First-principles data

Pb2Cd2SSe3 (space group Pm) (+3.6% shear strain between [001] and [010]) was studied in DD-RSH-CAM, where its computed smallest direct gap equals 1.079 eV.

Within HSE06, Zr₂TiPt₃GeSi₂ (space group Imm2, #44) ([010], [001] shear strain component = +1.5%) is found to have a computed smallest direct gap of 1.871 eV.

magnesium metagermanate (space group P2₁/m, #11) (biaxially strained by +2.4% in the (001) plane) was studied in HISS, where its computed smallest direct gap equals 6.195 eV. When unstrained MgGeO3 (Pbca) is measured, the optical gap is 5.68 eV (polycrystal, 295 K, diffuse reflectance).

Within DD-RSH-CAM, ScZn₂BiO₆ (space group R3, #146) is found to have a computed smallest direct gap of 4.103 eV.

Within PBE0-1/3, ZrSn₂C₃ (space group Imm2, #44) is found to have a computed smallest direct gap of 3.145 eV.

CsYHgSe₃ (space group Cmcm, #63) was studied in HSE06, where its computed smallest direct gap equals 2.337 eV. Experiment gives it a band gap of 2.54 eV (single crystal, (001) face, single-crystal optical absorption).

Within HISS, lutetium stannate (space group C2/m, #12) is found to have a computed smallest direct gap of 5.576 eV, a harmonic average of the effective mass of holes over crystal directions of 1.809 m0, a VRH shear modulus G of 43.46 GPa, an E_VRH of 117.6 GPa, a Hill-averaged Poisson ratio of 0.353 and a polycrystalline longitudinal sound velocity of 5.270 km s⁻¹.

ordered In₀.₈Al₀.₂P₀.₈As₀.₂ (space group Imm2, #44) (biaxially strained by +1.5% in the (010) plane) was studied in r2SCAN+D3(BJ), where its computed smallest direct gap equals 1.133 eV.

Ge6Se2Te3S (space group C2) (on the lattice of Sn6Se2Te3S) was studied in HSE06, where its computed smallest direct gap equals 0.924 eV.

Ca₃NBi (space group P6₃/mmc, #194) (in the unit cell of Ca₃NSb) was studied in LDA, where its computed smallest direct gap equals 0.530 eV.

Sc₂S₂Se (space group Immm, #71) was studied in SCAN, where its computed smallest direct gap equals 1.938 eV.

Within PBEsol+SOC, Hf₂TiS₃Se₃ (space group R3, #146) (remark: doubtful: the gap is so narrow that the bands may be crossed or inverted) is found to have a computed smallest direct gap of 0.543 eV.

Within r2SCANh, CuPt-ordered In₀.₅Ga₀.₅P (space group R3m, #160) (biaxially strained by +3% in the (101̄0) plane) is found to have a computed smallest direct gap of 1.168 eV. Measurements on unstrained In0.5Ga0.5P (CuPt-ordered, R3m) find a band gap of 1.8 eV (298 K, approximate, spontaneously ordered sample).

YAgSSe (space group Cmm2, #35) (+0.75% [010] uniaxial strain) was studied in MGGAC, where its computed smallest direct gap equals 1.629 eV.

Within HSE06, Pb₃CdSe₄ (space group C2/m, #12) is found to have a computed smallest direct gap of 1.354 eV.

Within evGW0@r2SCAN, Ba₂ZrGeO₆ (space group Fm3̄m, #225) is found to have a computed smallest direct gap of 6.035 eV.